Crystal & Space group & System & Method & Remark & top zone-centre optical mode [cm-1] & experiment \\
\hline
ilmenite-type zinc metastannate & R-3 & - & PBEsol & without LO-TO splitting & 607 & - \\
cotunnite hafnium oxide & - & -2% uniaxial strain parallel to [010] & PBEsol & without LO-TO splitting & 696 & unstrained HfO2 (P21/c): highest zone-centre phonon = 773 cm⁻¹ (Raman scattering) \\
trigonal germanium ditelluride & P-3m1 & - & r2SCAN+rVV10 & without LO-TO splitting & 168 & - \\
monoclinic Sb3AlNAs3 & Cm & at the lattice parameters of In3AlNAs3 & r2SCAN & without LO-TO splitting & 692 & - \\
tetragonal W8Pd & I4/mmm & - & PBEsol & without LO-TO splitting & 205 & - \\
rhombohedral La2AsTe & R-3m & biaxial ε∥ = +1%, (11-20) plane & r2SCAN & without LO-TO splitting & 168 & - \\
rhombohedral CsBrF2 & R-3m & biaxial ε∥ = +1.5%, (0001) plane & PBEsol & without LO-TO splitting & 451 & - \\
cubic Mn2CoSn & F-43m & - & r2SCAN & without LO-TO splitting & 246 & - \\
rhombohedral InGa2Al2N5 & R3m & - & r2SCAN & without LO-TO splitting & 800 & - \\
cubic Co7Cu & Fm-3m & - & EAM (force field) & without LO-TO splitting & 314 & - \\
monoclinic Sr4GeSI2 & P2/m & - & PET-OMat-S (machine-learned potential) & without LO-TO splitting & 181 & - \\
trigonal LiTlGeF6 & P312 & - & PET-MAD-S 1.6 (machine-learned potential) & without LO-TO splitting & 595 & - \\
tetragonal CoPdP & P4/nmm & - & N12 & without LO-TO splitting & 457 & - \\
cubic Ta2CrFe & Fm-3m & - & PET-OMat-S (machine-learned potential) & without LO-TO splitting & 274 & - \\
tetragonal PdIr7Si4 & I-42m & - & r2SCAN & without LO-TO splitting & 403 & - \\
monoclinic Cu2HgSiS4 & Pc & +1.5% shear, axes [001] and [010] & CHGNet 0.3.0 (machine-learned potential) & without LO-TO splitting & 381 & - \\
BaCa3Ge8 & R32 & -3% uniaxial strain along [0001] & PBEsol & without LO-TO splitting & 253 & - \\
hexagonal ScRh3 & P6_3/mmc & - & PBEsol & without LO-TO splitting & 247 & - \\
Sn3S4Se2 & C2/m & -1.5% uniaxial strain along [010] & HSE06+D3(BJ) & without LO-TO splitting & 341 & - \\
cubic V6RhNi & Pm-3 & - & PBEsol & without LO-TO splitting & 330 & - \\
trigonal W3S5Se & P3m1 & - & rVV10 & without LO-TO splitting & 414 & - \\
cubic zinc oxide & F-43m & -2.4% strain along [110], no Poisson relaxation & Tersoff (force field) & without LO-TO splitting & 685 & ZnO (P63mc): highest zone-centre phonon = 552 cm⁻¹ (the silent B1 mode, at 10 K, by inelastic neutron scattering, on a single crystal) \\
monoclinic MgZnHfTiN4 & P2/m & - & PBEsol & without LO-TO splitting & 686 & - \\
Bi2Sn3Sb6 & R3m & - & PBEsol & without LO-TO splitting & 140 & - \\
CaNi2AgZn2 & P-3m1 & - & LDA & without LO-TO splitting & 240 & - \\
orthorhombic CuCd & Pnma & - & SevenNet-0 (machine-learned potential) & without LO-TO splitting & 187 & - \\
hexagonal FeGa2Si & P6_3/mmc & biaxial ε∥ = -1.2%, (0001) plane & HISS & without LO-TO splitting & 422 & - \\
tetragonal Sr2TaO4 & I4/mmm & 2 GPa & r2SCAN & without LO-TO splitting & 664 & - \\
tetragonal Ca2AgIn & P4/mmm & - & PBEsol & without LO-TO splitting & 178 & - \\
monoclinic BaMgB2O5 & C2 & (100)-plane biaxial strain: +1%, cell clamped out of plane & HSE12s & without LO-TO splitting & 1419 & - \\
Nb7V & I4/mmm & - & PET-MAD-S 1.6 (machine-learned potential) & without LO-TO splitting & 205 & - \\
rhombohedral Pd5In & R32 & - & r2SCAN & without LO-TO splitting & 202 & - \\